Computed values

Q: What does LDA give for Hf0.5Zr0.5O2, tetragonal, S.G. P42/nmc, 6.25% of cation sites occupied by Ti (in-plane cell vectors of the polar phase's (111) plane scaled by +1% biaxial strain, own orientation of lowest energy, one special quasi-random Hf15Zr15Ti2O64 cell) (remark: the same calculation in r2SCAN+rVV10 missed its lab check)?
A: The energy above the polar Pca2_1 film is 29.8 meV per formula unit.

Task: estimate the r2SCAN+rVV10//rev-vdW-DF2 result for the reaction SiH3SiH2* → SiH3* + SiH2* on Ni(111) (remark: not checked against measurements).
Answer: energy change of the surface reaction, each species adsorbed on its own -1.36 eV

Task: estimate the HSE06 on r2SCAN geometries result for an In atom (bonded to 5 O; 3.04 Å from the defect) at an O vacancy holding one H (charge +1; as H on metal; the missing O was bonded to 1 In, 1 Ga and 2 Zn; nearest metals Ga at 2.0 Å, Zn at 2.2 Å, Zn at 2.4 Å, In at 3.0 Å and Ga at 3.1 Å) in amorphous InGaZnO4 (remark: such values missed their lab check, which had only other elements; a learned potential made the glass).
Answer: nuclear quadrupole interaction constant C_Q(¹¹⁵In) -194 MHz

Q: What does r2SCAN+rVV10 give for monoclinic (P21/c) Hf0.5Zr0.5O2 with Y on 6.25% of the cation sites, Sc on 6.25% of the cation sites and compensating vacancies on 3.12% of the O sites (stress-free, one quasi-random Hf14Zr14Y2Sc2O62 cell) (remark: not checked against measurements)?
A: The average high-frequency dielectric constant ε∞ is 4.58.

Task: estimate the HSE06 result for an O vacancy near the interface of amorphous HfO2 on amorphous InGa3Zn2O8 (2.0 Å into the amorphous HfO2 from interface 1, at a site bonded to 3 Hf + 1 Zn) (remark: one site in one model; includes a wider rearrangement of the stack; a charge may be bound only by the small cell; a lower structure may be missing; this method missed its lab check).
Answer: effective correlation energy U for defect charge q = +1 -1.19 eV

Task: estimate the PBEsol result for wurtzite Ga0.75Sc0.25N with La on 12.5% of the cation sites (stress-free, one quasi-random Ga30Sc12La6N48 cell) (remark: the same calculation in r2SCAN+rVV10 missed its lab check).
Answer: ε∞,⊥ 6.78 and optical dielectric constant along the c-axis 6.98

Task: estimate the RPBE on r2SCAN+rVV10 geometries result for Ga adatom on a free-standing 1H-WS2 monolayer containing a single top-layer S vacancy (remark: not checked against measurements).
Answer: permeation barrier through the sheet from the upper side, relative to the adsorption site where the atom lands 6.00 eV and through-layer migration barrier for an atom landing on the lower face, relative to its landing site 5.54 eV

Q: What does r²SCAN give for a Zn atom (bonded to 5 O; 3.08 Å from the defect) at an O vacancy holding one H (charge +1; as H on metal; the missing O was bonded to 3 In and 1 Zn; nearest metals In at 2.1 Å, In at 2.3 Å, Zn at 2.4 Å, In at 2.7 Å and Zn at 3.1 Å) in amorphous In-Ga-Zn oxide (In:Ga:Zn = 4:2:3) (remark: such values missed their lab check; a learned potential made the glass; the sign means little, as η is near 1)?
A: The ⁶⁷Zn quadrupolar coupling constant C_Q is -11.9 MHz and the ηQ is 0.94.

Measurements on CsAgCl3 (I4/mmm) find a = 7.222, c = 10.824 Å (diffraction).
Task: estimate the r²SCAN result for CsAgCl3 (I4/mmm, #139) (remark: without dispersion, so weakly bound layers or chains may lie too far apart).
Answer: lattice constant a 7.253 Å and lattice parameter c 10.592 Å

Task: estimate the transition-state theory on HSE06-D3(BJ)//r2SCAN+rVV10 result for the reaction MoCl5 → MoCl4* + Cl* at a full inhibitor layer of aniline (bound by aniline → C6H6N* + H*; 1.7 per nm²), less one molecule per cell, on clean amorphous HfO2 (1.19 nm² supercell, gas pressure 10 Pa) (remark: not checked against measurements; one patch of a glass that a learned potential made; the reference layer relaxed to a lower form; with estimated vibrations).
Answer: log k (base 10, k in s⁻¹) for the surface reaction from the adsorbed state at 400 °C 8.8

Task: estimate the r2SCAN with spin–orbit coupling result for 211 MAX phase V2AlC (remark: not checked against measurements).
Answer: G/A (ballistic) across (0001) 0.323 ×10¹⁵ S/m², G/A (ballistic) across (10-10) 0.758 ×10¹⁵ S/m², G/A (ballistic) across (11-20) 0.756 ×10¹⁵ S/m², G/A (ballistic) across (10-11) 0.748 ×10¹⁵ S/m² and average Sharvin conductance per unit area over all plane orientations 0.645 ×10¹⁵ S/m²

Task: estimate the RPBE//rev-vdW-DF2 result for *CH3CHCH2 → *CH3CHCH + *H on t-MoSi2(112) (tetragonal phase, Si-terminated) (remark: not checked against measurements).
Answer: energy change of the surface reaction, each species adsorbed on its own -0.24 eV

Task: estimate the HSE06 result for a defect pair of N incorporated on the O sublattice and an O vacancy in β-Ga2O3 (charge 0, spin 1/2, on the O site with 3 Ga at a mean 1.91 Å and the O site with 4 Ga at a mean 2.01 Å, about Cs symmetry, nucleus: O with 3 Ga at 1.84 to 1.95 Å, 1.85 Å from the atom with the most spin, mean of 2 alike) (remark: this charge is never the stable one).
Answer: p-orbital spin population in the atom's PAW sphere 0.048 electrons

Q: What does transition-state theory on rev-vdW-DF2//r2SCAN+rVV10 give for the reaction O-TaCl4* + SiH4 → O-TaHCl3* + SiH3Cl (ligand swap with a co-reactant; following O-H* + TaCl5 → O-TaCl4* + HCl; the grafted Ta is bonded to one O and one OH of the surface) on silanol-terminated SiO2(101) in the α-cristobalite structure, αOH = 4.9 OH/nm² (single silanols only) (1.63 nm² supercell) (remark: not checked against measurements)?
A: The log10(k/s⁻¹) from the adsorbed state at 300 °C is 3.0 and the log10(k/s⁻¹) from the adsorbed state at 400 °C is 4.3.

Task: estimate the PBE0-D3(BJ)//ωB97X-D3(BJ) result for the gas-phase dissociative electron attachment e⁻ + Si2Me6 → SiMe3⁻ + SiMe3 (remark: not checked against measurements).
Answer: minimum energy thermochemically required for the reaction at 0 K 2.57 eV

Task: estimate the a collision-limit estimate on ωB97M(2)//PBE0-D3(BJ) result for the gas-phase reaction RhCl(cod) → Rh(cod) + Cl (cod: 1,5-cyclooctadiene) (remark: not checked against measurements).
Answer: upper bound on log10(k∞/s⁻¹) at 200 °C -28.3, upper bound on log10(k∞/s⁻¹) at 300 °C -20.4 and upper bound on log10(k∞/s⁻¹) at 400 °C -14.8

Q: What does transition-state theory with Eckart tunneling on PW6B95-D3(BJ)//ωB97X-D3(BJ) give for the gas-phase reaction HfI4 + Si(NH2)(OSiH3)3 → Hf(NHSi(OSiH3)3)I3 + HI (second reactant: a molecular model of an amino group on oxide; surface modeled: silicon oxynitride) (remark: not checked against measurements; the pair has a much lower bound form, so the molecule may stay on the site instead; another of the model's groups binds in the highest saddle, which may lie too low)?
A: The log₁₀[k∞(100 °C)/(cm³ molec⁻¹ s⁻¹)] is -18.1, the log₁₀[k∞(200 °C)/(cm³ molec⁻¹ s⁻¹)] is -17.9, the log₁₀[k∞(300 °C)/(cm³ molec⁻¹ s⁻¹)] is -17.8 and the log₁₀[k∞(400 °C)/(cm³ molec⁻¹ s⁻¹)] is -17.6.

Task: estimate the detailed balance with unit sticking on rev-vdW-DF2 result for adsorbed NiI2 on Al/Ni-terminated NiAl(110) (remark: this method missed its lab check on binding energies).
Answer: log10(k_des/s⁻¹) at 200 °C -20.0, log10(k_des/s⁻¹) at 300 °C -13.5 and log10(k_des/s⁻¹) at 400 °C -8.9

Task: estimate the rev-vdW-DF2 result for the CNH–ScSi(010) adsorption system (scandium/silicon surface termination, Miller indices in the c < a < b setting) (remark: this method missed its lab check).
Answer: energy of formation from CH4(g), NH3(g) and H2(g) 1.42 eV

Task: estimate the r2SCAN with spin–orbit coupling result for La3Ru8B6 (Fmmm, #69) (relaxed using the r2SCAN functional, a the shortest axis and c the longest).
Answer: vF (Fermi-surface average) 2.68 ×10⁵ m/s

Task: estimate the r2SCAN+rVV10 result for the reaction P-O + H2O → P-OH + H-O of one molecule with one P-O bond in B/P co-doped amorphous silica (3 B and 2 P per 14 Si, Si28B6P4O75 supercell) (one representative 1.57 Å P–O bond in a 127° P–O–Si linkage, with 4 O ligands on the attacked P and 1 P and 1 Si on the leaving O) (remark: the glass is a bond-switching model; other bonds change too).
Answer: ZPE correction to the energy of the reactant complex (relative to the isolated molecule and pristine glass) 0.13 eV

Task: estimate the transition-state theory on RPBE//r2SCAN+rVV10 result for the etch step (*Ge)(*GeH)(*Si)Si(OH) + HF(g) + HF(g) → (*Ge)(*Si)SiF(OH) + *GeH2 + HF(g) (HF breaking the Si-Ge dimer bond, with a second HF as the proton's relay) on Si0.5Ge0.5(100) surface with OH on the Si atom and H on the Ge atom of every dimer, on alternating sides of the dimer row (central Si, starting bonds to O/Si/Ge/Ge = 1.66/2.36/2.40/2.46 Å, dissociation of the 2.46 Å bond, 1.22 nm² per cell) (remark: r2SCAN+rVV10 missed its lab check on barriers; one random arrangement of the alloy).
Answer: log10(k/s⁻¹) for barrier crossing from the adsorbed state at 25 °C -9.9, log10(k/s⁻¹) for barrier crossing from the adsorbed state at 250 °C -0.4 and log10(k/s⁻¹) for barrier crossing from the adsorbed state at 600 °C 4.8

Q: What does PBE0-D3(BJ)//ωB97X-D3(BJ) give for the gas-phase dissociative ionization e⁻ + MoCp(CO)(NO) → MoCp(NO)⁺ + CO + 2 e⁻ (remark: not checked against measurements; the double hybrid and the other functionals disagree)?
A: The minimum energy thermochemically required for the reaction at 0 K is 8.58 eV.

Q: What does scalar-relativistic MP2 give for the isolated neutral Ga–Nb diatomic system (energy: CM frame, scattering: classical, potential: repulsive part, state: lowest found) (remark: not checked against measurements; less sure, as one determinant describes the pair poorly)?
A: The transport cross section at 100 eV is 4.23 Å², the transport cross section at 300 eV is 2.61 Å² and the transport cross section at 1000 eV is 1.43 Å².

Q: What does rev-vdW-DF2 give for adsorbed CH3CCHC on Ni/Si-terminated NiSi(111)?
A: The closest C(ads)–Si(surf) contact is 1.85 Å, the closest C(ads)–Ni(surf) contact is 2.11 Å, the maximum C-C bond length within the adsorbate is 1.50 Å and the d(C–H) in the adsorbate is 1.10 Å.

Q: What does r²SCAN give for an O atom (bonded to 4 Zn; 3.73 Å from the defect) at an O vacancy holding one H (charge +1; as H on metal; the missing O was bonded to 2 In and 2 Zn; nearest metals In at 2.1 Å, Zn at 2.2 Å, In at 2.5 Å, Zn at 2.7 Å and Zn at 2.7 Å) in amorphous In-Zn oxide (In:Zn = 1:3) (remark: such values missed their lab check; a learned potential made the glass; the sign means little, as η is near 1)?
A: The ¹⁷O C_Q is 2.96 MHz and the ηQ is 0.94.

Q: What does PBEsol (partly with r2SCAN force constants) + T-matrix and Boltzmann transport give for B incorporated on the Mg sublattice in B1 MgO (charge state -1, off-center B, free-carrier scattering neglected, defect concentration 1×10²⁰ cm⁻³) (remark: the same calculation in r2SCAN missed its lab check on dopants that give free carriers; the defect's scattering is probably a little low)?
A: The avg. phonon-defect scattering rate (ΔIFC only, f = 2 THz) is 1.2 ns⁻¹, the avg. phonon-defect scattering rate (ΔIFC only, f = 3 THz) is 9.8 ns⁻¹, the avg. phonon-defect scattering rate (ΔIFC only, f = 4 THz) is 140 ns⁻¹, the avg. phonon-defect scattering rate (ΔIFC only, f = 6 THz) is 190 ns⁻¹, the avg. phonon-defect scattering rate (ΔIFC only, f = 8 THz) is 160 ns⁻¹ and the avg. phonon-defect scattering rate (ΔIFC only, f = 12 THz) is 210 ns⁻¹.

Q: What does rev-vdW-DF2 give for the reaction Ta((CH3)3CN)(N(CH3)2)3* → Ta((CH3)3CN)(CH3NCH2)(N(CH3)2)2* + H* on Si-terminated TaSi2(10-12)?
A: The dTS(C-H), breaking bond is 1.58 Å, the magnitude of the TS imaginary frequency with the slab atoms held fixed is 1049 1/cm, the net charge on the adsorbate at the saddle point (Bader partitioning) is -0.79 e and the zero-point energy correction to the forward activation energy is -0.20 eV.

Task: estimate the LAK + a Boltzmann-Landauer line model result for a polycrystalline CsCl-type RuAl interconnect line with a 1 nm nonconducting liner (trench twice as deep as wide, 295 K, diffuse walls, grain length a third of the conductor's width) (remark: not checked against measurements; some of the line model's inputs missed their lab checks; the grain boundaries' resistance may not be converged; a grain boundary is taken without spin, though a magnetic state lies lower; another form of a grain boundary would change it).
Answer: R_line per unit length at trench CD = 12 nm 2600 Ω/μm

Task: estimate the r2SCAN ΔSCF on r2SCAN+rVV10 geometries result for a surface Zr atom (bonded to 6 O, and to N of the adsorbate; 1.7 Å below the adsorbate-free surface's top heavy atom) beside the adsorbed product of the step OH* + aniline → NHPh* + H2O on hydroxylated m-ZrO2(-111) slab with 4.5 bridge-bonded OH per nm² of surface (surface concentration Γ = 0.75 nm⁻²) (remark: its lab check passed, but had no case like this; the product may have lower forms; less sure for a transition metal in a compound).
Answer: Zr 3d5/2 binding energy shift relative to the substrate peak -0.34 eV, Zr 3d5/2 XPS shift due to initial-state effects, measured from the substrate's own peak -0.29 eV and final-state contribution to the Zr 3d5/2 core-level shift relative to the substrate peak -0.05 eV

Task: estimate the LC-ωPBE-D3(BJ)/SMD//B3LYP-D4 with no outer waters result for the aqueous conversion of [SiO(H2SiO4)(OH)2]²⁻ (tetrahedral, singlet, ligand bound by 1 O, protonated at O ×2) to [Si(H2SiO4)(OH)4]²⁻ (trigonal bipyramidal, singlet, ligand bound by 1 O, protonated at O ×2) (balanced by liquid water; ligand, in any protonation state: silicate) (remark: not checked against measurements).
Answer: standard Gibbs energy change at 25 °C 24.4 kJ/mol

Task: estimate the PBE0-D3(BJ)//ωB97X-D3(BJ) result for the I⁻ + AuI⁺ ion-pair channel of gas-phase AuI2 under electron impact (remark: not checked against measurements).
Answer: minimum energy thermochemically required for the reaction at 0 K 8.11 eV